Li2SrPbBi2 (P-3m1, trigonal); PBEsol+D3(BJ); volume per atom 25.5 Å3/atom
indium niobate (I4_1/a, tetragonal); r2SCAN; volume per atom 11.5 Å3/atom; vs measured: InNbO4 (P2/c): volume 11.96 Å³/atom (diffraction)
A15 Mo3Sn (Pm-3n), -1% biaxial strain in the (001) plane; CHGNet 0.3.0 (machine-learned potential); volume per atom 16.8 Å3/atom
alpha-gallium nitride; Stillinger-Weber (force field); volume per atom 11.5 Å3/atom; vs measured: volume 11.52 Å³/atom (diffraction)
manganese aluminum germanide (I4mm, tetragonal); PBEsol; volume per atom 12.7 Å3/atom; vs measured: MnAlGe (P4/nmm): volume 15.15 Å³/atom (diffraction)
GaAl2P3 (Imm2, orthorhombic), at a pressure of 4 GPa; PET-OMAD-S (machine-learned potential); volume per atom 19.5 Å3/atom
ordered Cd0.25Zn0.75Se0.5Te0.5 (R3m, rhombohedral), +1.5% [11-20] uniaxial strain; HSE06; volume per atom 27.7 Å3/atom
Mg2Ni4AsP3 (Amm2); PET-OMat-S (machine-learned potential); volume per atom 14.0 Å3/atom
TaAu (P4/mmm); r2SCAN; volume per atom 17.3 Å3/atom
ordered Hf0.5Zr0.5S1.5Te0.5 (P3m1, trigonal), ε_biax = +1.5% in the (0001) plane; r²SCAN+D3(BJ); volume per atom 25.1 Å3/atom
SrNi2Si2 (I4/mmm, tetragonal), ε_biax = -2.4% in the (001) plane; r2SCAN; volume per atom 16.5 Å3/atom
KNa2Sb (Fm-3m, cubic); r2SCAN; volume per atom 28.6 Å3/atom
Nb2MnVPt4 (Cmmm, orthorhombic); r2SCAN; volume per atom 15.3 Å3/atom
Ta2Al (P6_3/mmc, hexagonal); rev-vdW-DF2; volume per atom 17.0 Å3/atom
Hf2Ti2O (P-3m1); LAK; volume per atom 17.0 Å3/atom
Cs2GeF2Cl4 (I4/mmm, tetragonal), at a pressure of 3 GPa; r2SCAN; volume per atom 24.3 Å3/atom